Calculated properties

We ran HSEsol on Ti8Fe3Ni (P422) and found that its V/N is 14.4 A^3/atom.
When CMo (#63) (at 4 GPa) is calculated with HSE12, the V/N is 10.6 A^3/atom.
We ran hybrid DFT (HSE06) on CoFeMn2 (#25) (at 4 GPa) and found that its V/N is 9.7 A^3/atom.
We ran AM05 on ordered NaAl0.5Ga0.5S2 (#82) and found that its V/N is 22.9 A^3/atom.
We ran DFT (PBEsol) on Hf2S6Zr (#8) (uniaxially strained by +1% along [100]) and found that its V/N is 21.9 A^3/atom.
We ran HSEsol on CaHgNi4 (F-43m) (remark: doubtful: the cells may be in different spin or electronic states, so their differences needn't come from the stated change) and found that its V/N is 14.0 A^3/atom.
We ran hybrid DFT (HSE06) on Cu3AsS4 (P-43m) and found that its V/N is 18.4 A^3/atom. When Cu3AsS4 (Pmn21) is measured, the volume is 18.27 Å³/atom (diffraction).
When ordered Rb0.25K0.75CuO (#44) is calculated with HSE12s, the V/N is 22.5 A^3/atom.
When Cd2SeTe (I-42d) is calculated with DFT (r2SCAN), the V/N is 31.9 A^3/atom.
When S (#20) is calculated with rev-vdW-DF2, the V/N is 24.4 A^3/atom. As measured, S (Fddd) has a volume of 25.32 Å³/atom (diffraction).
When B8Mn3W (#69) is calculated with HISS, the V/N is 8.8 A^3/atom.
When CN3Zr4 (#166) (at 9 GPa) is calculated with DFT (LDA), the V/N is 11.4 A^3/atom.